{"compound": "rhombohedral GaAl3O6", "space_group": "R-3, rhombohedral", "system": "uniaxially strained by +3% along [0001], zero transverse strain", "method": "DFT (PBEsol)", "ΔE vs. the undeformed cell [meV per atom]": 7.564, "uniaxial stress (+ tensile, − compressive) [GPa]": 8.795}
{"compound": "orthorhombic Ta3Mn3Sb2", "space_group": "Pmm2, orthorhombic", "method": "PET-OMat-S (machine-learned potential)", "ΔEf [eV/atom]": 0.08}
{"compound": "orthorhombic Li2AgCl3", "space_group": "Immm, orthorhombic", "method": "DFT (PBE)", "directionally averaged hole effective mass (harmonic mean) [m_e]": 1.353}
{"compound": "rhombohedral BaTiO3", "space_group": "R3m, rhombohedral", "system": "+1% [0001] uniaxial strain", "method": "GW (G0W0 from PBEsol)", "calculated Eg (direct) [eV]": 4.809, "experiment": "unstrained BaTiO3 (tetragonal, P4mm): smallest direct gap 3.05 eV (single crystal, 298 K, from k^2 extrapolation, optical absorption edge)"}
{"compound": "PbSnO2", "system": "two-dimensional structure, uniaxial Δa/a0 = +0.75%, with a the shortest lattice vector", "method": "revPBE", "calculated VBM–CBM gap [eV]": 2.35}
{"compound": "L21 Rh2CuSn", "method": "DFT (PBEsol)", "atomic volume [Å³/atom]": 14.6, "experiment": "volume 14.51 Å³/atom (diffraction)"}
{"compound": "orthorhombic Na2PtO2", "space_group": "Immm, orthorhombic", "system": "+1% [001] uniaxial strain", "method": "HSE06 hybrid DFT", "remark": "doubtful: the k-points may have missed a band edge, or a crossing of bands", "calculated VBM–CBM gap [eV]": 3.14}
{"compound": "trigonal SnSi3C4", "space_group": "P3m1, trigonal", "method": "DFT (PBEsol)", "lattice parameter along the a axis [Å]": 3.195, "unit-cell edge length c [Å]": 10.54, "mass per unit volume [g/cm^3]": 4.471, "mean nearest-neighbor separation [Å]": 1.908, "distance from silicon to the closest atom in its first coordination shell [Å]": 1.851, "maximum first-shell bond length around silicon [Å]": 1.943}
{"compound": "GeSi2C2Sn", "space_group": "Cm", "system": "-3% uniaxial strain along [001]", "method": "SCAN", "average DOS within approximately ±0.2 eV of the Fermi level [states/eV per atom]": 0.052}
{"compound": "hexagonal WP", "space_group": "P-6m2, hexagonal", "system": "at 2.5 GPa", "method": "WC", "calculated VBM–CBM gap [eV]": 0.00, "experiment": "WP (B31, Pnma) at ambient pressure: band gap 0 eV (a metal, no gap)"}
{"compound": "triclinic Tl4MnO4", "space_group": "P-1, triclinic", "method": "r2SCAN meta-GGA", "highest spin moment of any atom [μB]": 4.320}
{"compound": "Mg4ZrN4", "space_group": "P-43m", "system": "+1.5% biaxial strain in the (001) plane, other dimensions held", "method": "DFT (PBE)", "directionally averaged hole effective mass (harmonic mean) [m_e]": 1.253, "ΔE vs. the undeformed cell [meV per atom]": 5.369, "⟨σ∥⟩ (tension positive) [GPa]": 4.295}
{"compound": "tetragonal Li6NCl3", "space_group": "I4/m, tetragonal", "system": "same cell size and shape as Li6NBr3", "method": "DFT (PBE)", "mean nearest-neighbor separation [Å]": 2.160, "average first-shell bond length around the Cl site [Å]": 2.714}
{"compound": "orthorhombic Ba2ScNbO6", "space_group": "Pmm2, orthorhombic", "method": "DFT (PBE)", "remark": "doubtful: it includes the strain energy of another functional's geometry", "ΔEf [eV/atom]": -3.06}
{"compound": "tetragonal InGaN2", "space_group": "P-4m2, tetragonal", "system": "[110]–[001] shear strain: +1.8%", "method": "GFN1-xTB (tight binding)", "remark": "without LO-TO splitting", "highest Γ-point phonon frequency [cm⁻¹]": 437}
{"compound": "trigonal NbVN2", "space_group": "P3m1, trigonal", "method": "PET-OMAD-S (machine-learned potential)", "ΔEf [eV/atom]": -0.93}